{"compound": "Sc2InAl2N5", "space_group": "R-3m, #166", "method": "DFT (PBE)", "lattice constant a [Å]": 3.104, "lattice constant c [Å]": 38.10, "density [g/cm³]": 5.151, "mean distance to the nearest neighbour [Å]": 2.166, "shortest distance from Sc to its first shell of neighbours [Å]": 2.227, "longest distance from Sc to its first shell of neighbours [Å]": 2.228}
{"compound": "In3GaSe3S", "space_group": "P3m1, #156", "system": "(0001)-plane biaxial strain: +1%", "method": "r2SCAN+D3(BJ)", "lattice constant a [Å]": 3.951, "lattice constant c [Å]": 16.52, "density [g/cm³]": 5.079, "mean distance to the nearest neighbour [Å]": 2.577, "shortest distance from In to its first shell of neighbours [Å]": 2.540, "longest distance from In to its first shell of neighbours [Å]": 2.788}
{"compound": "Mo3Ru5", "space_group": "Pmm2, #25", "method": "r2SCAN meta-GGA", "lattice constant a [Å]": 2.765, "lattice constant b [Å]": 8.754, "lattice constant c [Å]": 4.734, "density [g/cm³]": 11.49, "mean distance to the nearest neighbour [Å]": 2.679, "shortest distance from Mo to its first shell of neighbours [Å]": 2.672}
{"compound": "ordered MoS1.5Se0.5", "space_group": "Imm2, #44", "method": "PBE+D3(BJ)", "lattice constant a [Å]": 3.180, "lattice constant b [Å]": 24.54, "lattice constant c [Å]": 5.503, "density [g/cm³]": 5.678, "mean distance to the nearest neighbour [Å]": 2.419, "shortest distance from S to its first shell of neighbours [Å]": 2.390}
{"compound": "TaNbCN", "space_group": "P-6", "method": "r2SCAN meta-GGA", "lattice constant a [Å]": 5.271, "lattice constant c [Å]": 5.900, "density [g/cm³]": 10.52, "mean distance to the nearest neighbour [Å]": 2.108}
{"compound": "TaRuCoAl", "space_group": "P4mm, #99", "system": "at 2 GPa", "method": "DFT (PBEsol)", "lattice constant a [Å]": 3.058, "lattice constant c [Å]": 5.778, "density [g/cm³]": 11.31, "mean distance to the nearest neighbour [Å]": 2.579, "shortest distance from Co to its first shell of neighbours [Å]": 2.569, "longest distance from Co to its first shell of neighbours [Å]": 3.058}
{"compound": "L12 NbRu3", "method": "DFT (PBE)", "lattice constant a [Å]": 3.893, "density [g/cm³]": 11.15, "mean distance to the nearest neighbour [Å]": 2.752}
{"compound": "cubic double perovskite Sr2CrReO6", "measured": "a = 7.815 Å (powder, X-ray diffraction)", "method": "DFT (PBEsol)", "remark": "doubtful", "lattice constant a [Å]": 7.728, "density [g/cm³]": 7.333, "mean distance to the nearest neighbour [Å]": 2.078}
{"compound": "ScCrB2", "space_group": "P6_3/mmc, #194", "method": "DFT (PBE)", "lattice constant a [Å]": 3.316, "lattice constant c [Å]": 9.754}
{"compound": "ErGdSn", "space_group": "P63/mmc", "method": "PBE+U", "lattice constant a [Å]": 5.390, "lattice constant c [Å]": 6.596}
{"compound": "monoclinic Cu2GeS3", "space_group": "Cc", "measured": "a = 5.3 Å (on the paper's own axes), density 4.36 g/cm³", "method": "DFT (PBE)", "lattice constant a [Å]": 6.492, "lattice constant b [Å]": 11.31, "lattice constant c [Å]": 6.535, "density [g/cm³]": 4.335, "mean distance to the nearest neighbour [Å]": 2.275, "β of the conventional cell [°]": 109.2}
{"compound": "ZrMn6Al3As3", "space_group": "P-6m2", "method": "DFT (PBEsol)", "lattice constant a [Å]": 4.998, "lattice constant c [Å]": 8.266, "density [g/cm³]": 6.747, "mean distance to the nearest neighbour [Å]": 2.532, "shortest distance from As to its first shell of neighbours [Å]": 2.493, "longest distance from As to its first shell of neighbours [Å]": 2.835}
{"compound": "TiZrGe", "space_group": "Cmcm, #63", "method": "DFT (PBEsol)", "lattice constant a [Å]": 3.828, "lattice constant b [Å]": 10.02, "lattice constant c [Å]": 5.589, "density [g/cm³]": 6.558, "mean distance to the nearest neighbour [Å]": 2.656, "shortest distance from Ti to its first shell of neighbours [Å]": 2.614}
{"compound": "ordered Hf0.5Ti0.5O2", "space_group": "I-4m2, #119", "system": "(110)-plane biaxial strain: +1.5%", "measured": "unstrained Hf0.5Ti0.5O2 (Pbcn): density 7.21 g/cm³", "method": "DFT-LDA", "lattice constant a [Å]": 3.849, "lattice constant c [Å]": 10.11, "density [g/cm³]": 6.441, "mean distance to the nearest neighbour [Å]": 1.971, "shortest distance from Ti to its first shell of neighbours [Å]": 1.963, "longest distance from Ti to its first shell of neighbours [Å]": 1.965}
{"compound": "Zr2Ti2Hf3Si5", "space_group": "C2", "method": "r2SCAN meta-GGA", "lattice constant a [Å]": 9.536, "lattice constant b [Å]": 8.527, "lattice constant c [Å]": 5.201, "density [g/cm³]": 7.494, "mean distance to the nearest neighbour [Å]": 2.722, "β of the conventional cell [°]": 90.83}
{"compound": "Ga3AlN4", "space_group": "P-43m", "system": "-1% uniaxial strain along [111]", "method": "DFT (PBEsol)", "lattice constant a [Å]": 4.457, "density [g/cm³]": 5.481, "mean distance to the nearest neighbour [Å]": 1.908, "shortest distance from Ga to its first shell of neighbours [Å]": 1.937, "longest distance from Ga to its first shell of neighbours [Å]": 1.945, "mean transverse strain [%]": 0.182}
{"compound": "ZrTa3Si4", "space_group": "Pmm2", "system": "at 8 GPa", "method": "DFT-LDA", "lattice constant a [Å]": 3.550, "lattice constant b [Å]": 7.456, "lattice constant c [Å]": 4.543, "density [g/cm³]": 10.31, "mean distance to the nearest neighbour [Å]": 2.564, "shortest distance from Si to its first shell of neighbours [Å]": 2.545}
{"compound": "La2Y2Si3", "space_group": "P-6m2", "system": "at 3 GPa", "method": "r2SCAN meta-GGA", "lattice constant a [Å]": 4.709, "lattice constant c [Å]": 10.95, "density [g/cm³]": 4.264, "mean distance to the nearest neighbour [Å]": 2.742, "shortest distance from Y to its first shell of neighbours [Å]": 2.719, "longest distance from Y to its first shell of neighbours [Å]": 2.979}
{"compound": "ZnV2O6", "space_group": "C2/m, #12", "system": "(100)-plane biaxial strain: +1.6%", "measured": "unstrained ZnV2O6 (C2): density 4.38 g/cm³ (single crystal, X-ray density)", "method": "DFT (PBE)", "remark": "doubtful: this method may have relaxed the cell to another structure than the given one", "lattice constant a [Å]": 9.763, "lattice constant b [Å]": 3.626, "lattice constant c [Å]": 7.080, "density [g/cm³]": 3.535, "mean distance to the nearest neighbour [Å]": 1.753, "shortest distance from V to its first shell of neighbours [Å]": 1.661}
{"compound": "Sr2TiZrO6", "space_group": "P4/mmm, #123", "system": "at 4 GPa", "method": "DFT (PBEsol)", "lattice constant a [Å]": 5.613, "lattice constant c [Å]": 4.004, "density [g/cm³]": 5.402, "mean distance to the nearest neighbour [Å]": 2.122, "shortest distance from Sr to its first shell of neighbours [Å]": 2.806, "longest distance from Sr to its first shell of neighbours [Å]": 2.820}
{"compound": "TiV2NbO8", "space_group": "Pm, #6", "method": "DFT (PBEsol)", "lattice constant a [Å]": 5.852, "lattice constant b [Å]": 3.843, "lattice constant c [Å]": 8.759, "density [g/cm³]": 3.125, "mean distance to the nearest neighbour [Å]": 1.843, "β of the conventional cell [°]": 90.46}
{"compound": "Pb2SSe", "space_group": "P4/mmm", "system": "+1.2% biaxial strain in the (001) plane", "method": "DFT (PBE)", "lattice constant a [Å]": 4.379, "lattice constant c [Å]": 6.096, "density [g/cm³]": 7.466, "mean distance to the nearest neighbour [Å]": 3.048, "shortest distance from Pb to its first shell of neighbours [Å]": 3.048, "longest distance from Pb to its first shell of neighbours [Å]": 3.096}
{"compound": "TiW2NbSi4", "space_group": "Pmm2", "system": "-1% uniaxial strain along [010]", "method": "r2SCAN meta-GGA", "lattice constant a [Å]": 3.133, "lattice constant b [Å]": 7.866, "lattice constant c [Å]": 4.840, "density [g/cm³]": 8.643, "mean distance to the nearest neighbour [Å]": 2.586, "shortest distance from W to its first shell of neighbours [Å]": 2.562}
{"compound": "GeSi2O6", "space_group": "C2", "system": "+1.6% biaxial strain in the (100) plane", "method": "DFT (PBEsol)", "lattice constant a [Å]": 8.599, "lattice constant b [Å]": 5.010, "lattice constant c [Å]": 5.599, "density [g/cm³]": 3.095, "mean distance to the nearest neighbour [Å]": 1.640, "shortest distance from Ge to its first shell of neighbours [Å]": 1.740}
{"compound": "InGa2N3", "space_group": "I-4m2, #119", "system": "(001)-plane biaxial strain: +2%", "method": "DFT (PBEsol)", "lattice constant a [Å]": 3.348, "lattice constant c [Å]": 13.74, "density [g/cm³]": 6.387, "mean distance to the nearest neighbour [Å]": 2.002, "shortest distance from N to its first shell of neighbours [Å]": 1.974, "longest distance from N to its first shell of neighbours [Å]": 2.141}
{"compound": "BP", "space_group": "P6_3/mmc, #194", "measured": "BP (cubic, F-43m): density 2.97 g/cm³", "method": "rVV10", "lattice constant a [Å]": 3.223, "lattice constant c [Å]": 7.373, "density [g/cm³]": 2.092, "mean distance to the nearest neighbour [Å]": 1.861}
{"compound": "RuPtNi2Ge4", "space_group": "Pm", "system": "+1.2% biaxial strain in the (001) plane", "method": "DFT (PBEsol)", "lattice constant a [Å]": 5.434, "lattice constant b [Å]": 3.588, "lattice constant c [Å]": 5.985, "density [g/cm³]": 10.02, "mean distance to the nearest neighbour [Å]": 2.411, "shortest distance from Ni to its first shell of neighbours [Å]": 2.407}
{"compound": "ZrCo6Ge3Si3", "space_group": "P-6m2, #187", "method": "r2SCAN meta-GGA", "lattice constant a [Å]": 4.948, "lattice constant c [Å]": 7.551, "density [g/cm³]": 7.747, "mean distance to the nearest neighbour [Å]": 2.374, "shortest distance from Zr to its first shell of neighbours [Å]": 2.576, "longest distance from Zr to its first shell of neighbours [Å]": 3.093}
{"compound": "ZrSi2O6", "space_group": "C222, #21", "system": "(100)-plane biaxial strain: -1.5%", "method": "DFT (PBEsol)", "lattice constant a [Å]": 5.266, "lattice constant b [Å]": 9.770, "lattice constant c [Å]": 5.921, "density [g/cm³]": 2.654, "mean distance to the nearest neighbour [Å]": 1.655, "shortest distance from Si to its first shell of neighbours [Å]": 1.619}
{"compound": "ZrTi3O8", "space_group": "C2/m", "system": "-2% biaxial strain in the (001) plane", "method": "DFT-LDA", "lattice constant a [Å]": 9.007, "lattice constant b [Å]": 5.891, "lattice constant c [Å]": 4.743, "density [g/cm³]": 4.787, "mean distance to the nearest neighbour [Å]": 1.931, "shortest distance from Zr to its first shell of neighbours [Å]": 2.047}
{"compound": "SiGe3N4O2", "space_group": "P1, #1", "system": "+1.6% axial strain in the [010] direction", "method": "DFT (PBE)", "lattice constant a [Å]": 5.096, "lattice constant b [Å]": 5.563, "lattice constant c [Å]": 5.465, "density [g/cm³]": 4.016, "mean distance to the nearest neighbour [Å]": 1.748, "shortest distance from Si to its first shell of neighbours [Å]": 1.644}
{"compound": "CoAuIn4", "space_group": "R-3m", "method": "DFT (PBE)", "lattice constant a [Å]": 4.535, "lattice constant c [Å]": 22.51, "density [g/cm³]": 8.884, "mean distance to the nearest neighbour [Å]": 2.691, "shortest distance from In to its first shell of neighbours [Å]": 2.615, "longest distance from In to its first shell of neighbours [Å]": 3.216}